Benchmark for Y2Co3Al9 (Cmcm)

Volume. Calculations give 15.82 Å³/atom with PBE and 15.51 Å³/atom with r²SCAN. In the lab it is 15.83 Å³/atom (diffraction).